We ran GGA-PBEsol on AuSn₂ (Pnnm) and found that its min. optical phonon freq. at Γ (imag. as negative) is 45.97 cm-1.

We ran PET-OMat-S (machine-learned potential) on Lu₄N₂S₂Se (C2/m) and found that its min. optical phonon freq. at Γ (imag. as negative) is 73.17 cm-1.

When TaMn₄Os (F4̄3m) is calculated with HSE, the Poisson's ratio from the Hill-averaged bulk and shear moduli is 0.318, the polycrystalline longitudinal sound velocity is 5.908 km s⁻¹, the transverse elastic wave velocity in the polycrystal is 3.052 km s⁻¹ and the Debye temperature Θ_D from the average sound velocity is 443.9 K.

We ran MACE-MPA-0 (machine-learned potential) on Ba₂Cd₂Au₄ZnAg (C222) and found that its volume is 26 Å³/atom.

We ran LDA on ScZr2MgN (P4/mmm) and found that its electronic density of states near the Fermi level (within about 0.2 eV) is 0.482 states/eV per atom.

When Cs₃RbPb₄I₁₂ (Pm) is calculated with AM05, the m_h* (harmonic average over directions) is 0.808 m_0.

We ran r²SCAN on PdNb2S4Se2 (C2/m) (+0.5% uniaxial strain along [010]) and found that its electronic density of states near the Fermi level (within about 0.2 eV) is 0.166 states/eV per atom.

We ran r²SCAN on TiNb₂CN₂ (Amm2) and found that its calculated band gap is 0.0 eV.

When BiSbO₃ (Pna2₁) (+3% uniaxial strain along [100], other dimensions held) is calculated with r²SCAN, the min. optical phonon freq. at Γ (imag. as negative) is 33.31 cm-1, the average ε_∞ is 4.849 and the mean long-wavelength refractive index is 2.202.

When LaYO₂H₂ (P4̄m2) (1 + 1 superlattice) is calculated with HSE, the bulk modulus B is 120 GPa.

We ran r2SCAN+SOC on Hf₆PtAl₂ (P6̄2m) and found that its electronic density of states near the Fermi level (within about 0.2 eV) is 0.745 states/eV per atom.

We ran GGA-PBEsol on Fe7Pt (Im-3m) (on the lattice of Fe7Ni) and found that its calculated band gap is 0.0 eV.

We ran GGA-PBEsol on RuGe₂ (C2/m) (-1% uniaxial strain along [100]) (remark: without LO-TO splitting) and found that its top zone-centre optical mode is 338 cm-1.

We ran r²SCAN on MgZn₃S₄ (P3m1) and found that its calculated minimum direct band gap is 2.903 eV. Measurements on Zn0.75Mg0.25S (alloy, P63mc) find a band gap of 3.95 eV (film, 300 K, optical transmission).

When In3GaN2SbP (Cm) is calculated with LDA, the volume is 20 Å³/atom.

We ran r²SCAN on silver selenogallate (AgGaSe₂) (P4̄m2) (+1.6% uniaxial strain along [110]) (remark: without LO-TO splitting) and found that its top zone-centre optical mode is 266 cm-1. In the lab, unstrained AgGaSe2 (I-42d) shows a highest zone-centre phonon of 252 cm⁻¹ (by infrared spectroscopy).

When BaPtBiO6 (P312) (+1% uniaxial strain along [11-20]) is calculated with r²SCAN, the length of lattice vector a is 5.437 Å, the cell parameter along the c axis is 5.748 Å, the D_calc is 7.138 g/cm³, the ⟨d_NN⟩ is 2.069 Å, the minimum distance from Ba to its nearest neighbors is 2.682 Å and the longest center-to-vertex distance in the Ba coordination polyhedron is 2.693 Å.

When TaMo₅ (Cmmm) is calculated with GGA-PBEsol, the electronic density of states near the Fermi level (within about 0.2 eV) is 0.509 states/eV per atom.

We ran TPSS on InGa₃As₄ (R3m) (remark: doubtful: it includes the strain energy of another functional's geometry) and found that its formation energy is -0.3 eV/atom.

When Cs3Rb3H3BrCl2 (Cm) is calculated with GGA-PBEsol, the formation energy is -1.1 eV/atom.

When Rb2AlF6 (P-3m1) is calculated with BEEF-vdW, the formation energy is -3.0 eV/atom.

We ran GGA-PBEsol on InGaSTe₂ (Cc) (remark: doubtful) and found that its average ε_∞ is 8.897 and its mean long-wavelength refractive index is 2.983.

When YTa₂Ru₃ (P4/mmm) is calculated with PET-OMAD-S (machine-learned potential), the volume is 17 Å³/atom.

When Ag₃AuC₄N₄S₄ (Pm) is calculated with r²SCAN, the formation energy is 0.2 eV/atom.